crystal & space group & system & functional & result & experiment \\
\hline
cubic yttrium hexaboride & Pm-3m & (001) in-plane biaxial strain of +3% & r2SCAN meta-GGA & cell volume per atom 10.3 Å3/atom & - \\
HfTiC & R3m & - & r2SCAN meta-GGA & resistivity ρ at 300 K 33.5 μΩ-cm & - \\
cubic elemental barium & Im-3m & - & DFT (PBEsol) & electronic DOS in a window of about ±0.2 eV centered on the Fermi energy 1.288 states/eV per atom; mean Fermi speed 3.785 10⁵ m/s; G_H 6.41 GPa; E_Hill 15.65 GPa; elastic stiffness constant C11 12.88 GPa; elastic stiffness constant C12 7.54 GPa & shear modulus 4.84 GPa, Young's modulus 12.8 GPa (A2, 298 K), C11 12.6 GPa (single crystal), C12 8 GPa (single crystal) \\
antifluorite dilithium selenide & - & at 8 GPa & vdW-DF-cx & cell volume per atom 15.4 Å3/atom & Li2Se (Fm-3m) at ambient pressure: volume 18.05 Å³/atom (diffraction) \\
tetragonal Nb2W2CN & P4mm & - & r2SCAN meta-GGA & phonon resistivity ρ_ph perpendicular to c at room temperature 19.31 μΩ-cm; ρ_ph(300 K) along c 39.55 μΩ-cm; electron-phonon coupling constant λ 0.556; electron mean free path at room temperature 7.090 nm & - \\
trigonal CaCd2P2 & P-3m1 & - & PET-OMAD-S (machine-learned potential) & directionally averaged lattice thermal conductivity κ_L at room temperature 3.065 W/mK; in-plane (⊥ c) lattice thermal conductivity at room temperature 3.280 W/mK; phonon thermal conductivity along the c-axis at room temperature 2.634 W/mK; isotopically pure lattice thermal conductivity κ_pure at room temperature, averaged over x, y and z 3.103 W/mK & - \\
cubic Ca4TeSe3 & Pm-3m & - & PET-OMAD-S (machine-learned potential) & G_H 29.93 GPa; E_Hill 73.73 GPa; maximum zone-centre vibrational frequency of the computational cell 236.5 cm-1; excess enthalpy over a mechanical mixture of Fm-3m CaSe and Fm-3m CaTe 34.91 meV atom⁻¹; ν (Hill average) 0.232; longitudinal acoustic velocity (polycrystalline average) 4.592 km/s & - \\
GaAlN2 & P4/mmm & at 20 GPa & optB88-vdW & theoretical smallest direct gap 2.845 eV & - \\